{"formula": "strontium nitride chloride", "sg": "R-3m", "xc": "DFT-LDA", "remark": "without LO-TO splitting", "highest Γ-point phonon frequency [cm-1]": 402}
{"formula": "α-Ti", "sg": "P63/mmc", "xc": "GGA-PBEsol", "remark": "without LO-TO splitting", "highest Γ-point phonon frequency [cm-1]": 192}
{"formula": "rock-salt CaSe", "sg": "Fm-3m", "xc": "GGA-PBE", "remark": "without LO-TO splitting", "highest Γ-point phonon frequency [cm-1]": 170, "experiment": "highest zone-centre phonon = 168 cm⁻¹ (single crystal, infrared reflection)"}
{"formula": "MoN2V", "sg": "Imm2", "xc": "GGA-PBEsol", "remark": "without LO-TO splitting", "highest Γ-point phonon frequency [cm-1]": 643}
{"formula": "IrPt2Rh", "sg": "P3m1", "xc": "r2SCAN meta-GGA", "remark": "without LO-TO splitting", "highest Γ-point phonon frequency [cm-1]": 222}
{"formula": "rock-salt SrS", "sg": "Fm-3m", "xc": "GGA-PBEsol", "remark": "without LO-TO splitting", "highest Γ-point phonon frequency [cm-1]": 185, "experiment": "zone-centre TO phonon = 194 cm⁻¹ (NaCl type)"}
{"formula": "AlMg", "sg": "Fd-3m", "xc": "PET-OMat-S (machine-learned potential)", "remark": "without LO-TO splitting", "highest Γ-point phonon frequency [cm-1]": 261}
{"formula": "CoCuGa2", "sg": "Fm-3m", "xc": "GGA-PBEsol", "remark": "without LO-TO splitting", "highest Γ-point phonon frequency [cm-1]": 204}
{"formula": "white tin (elemental tin)", "xc": "GFN1-xTB (tight binding)", "remark": "without LO-TO splitting", "highest Γ-point phonon frequency [cm-1]": 207, "experiment": "highest zone-centre phonon = 126.6 cm⁻¹ (β-Sn, Γ5 mode, zero-pressure value of fit to pressure data, Raman spectroscopy)"}
{"formula": "CsK2Bi", "sg": "Fm-3m", "xc": "GGA-PBEsol", "remark": "without LO-TO splitting", "highest Γ-point phonon frequency [cm-1]": 105}
{"formula": "As2CCa", "sg": "R-3m", "xc": "GGA-PBEsol", "remark": "without LO-TO splitting", "highest Γ-point phonon frequency [cm-1]": 1106}
{"formula": "B2 YZn", "case": "-1.5% uniaxial strain along [001]", "xc": "r2SCAN meta-GGA", "remark": "without LO-TO splitting", "highest Γ-point phonon frequency [cm-1]": 149}
{"formula": "B2 PdCu", "sg": "Pm-3m", "case": "+1.2% biaxial strain in the (001) plane", "xc": "SevenNet-0 (machine-learned potential)", "remark": "without LO-TO splitting", "highest Γ-point phonon frequency [cm-1]": 193}
{"formula": "NaCl-type scandium monoarsenide", "case": "at 10 GPa", "xc": "GGA-PBE", "remark": "without LO-TO splitting", "highest Γ-point phonon frequency [cm-1]": 281}
{"formula": "Zr2TaC2N", "sg": "P-3m1", "xc": "GGA-PBEsol", "remark": "without LO-TO splitting", "highest Γ-point phonon frequency [cm-1]": 643}
{"formula": "S4SnTi", "sg": "I-4", "xc": "GGA-PBEsol", "remark": "without LO-TO splitting", "highest Γ-point phonon frequency [cm-1]": 421}
{"formula": "LuSe4V", "sg": "I41/amd", "xc": "GGA-PBEsol", "remark": "without LO-TO splitting", "highest Γ-point phonon frequency [cm-1]": 394}
{"formula": "aluminium arsenide", "xc": "GGA-PBEsol", "remark": "without LO-TO splitting", "highest Γ-point phonon frequency [cm-1]": 354, "experiment": "highest zone-centre phonon = 363 cm⁻¹ (zinc blende, Raman)"}
{"formula": "Al2NiRh", "sg": "P4/mmm", "xc": "revPBE", "remark": "without LO-TO splitting", "highest Γ-point phonon frequency [cm-1]": 390}
{"formula": "CN2Ta2V", "sg": "Amm2", "xc": "GGA-PBEsol", "remark": "without LO-TO splitting", "highest Γ-point phonon frequency [cm-1]": 754}
{"formula": "NiAgCu2", "sg": "I4/mmm", "xc": "GGA-PBEsol", "remark": "without LO-TO splitting", "highest Γ-point phonon frequency [cm-1]": 249}
{"formula": "gray antimony (Sb)", "xc": "PET-OMAD-S (machine-learned potential)", "remark": "without LO-TO splitting", "highest Γ-point phonon frequency [cm-1]": 135, "experiment": "highest zone-centre phonon = 149.8 cm⁻¹ (A7 (Sb-I), 300 K, Raman spectroscopy)"}
{"formula": "L10 titanium monoaluminide", "case": "at 4 GPa", "xc": "GGA-PBEsol", "remark": "without LO-TO splitting", "highest Γ-point phonon frequency [cm-1]": 328}
{"formula": "caesium calcium hydride", "sg": "Pm-3m", "xc": "GGA-PBE", "remark": "without LO-TO splitting", "highest Γ-point phonon frequency [cm-1]": 970}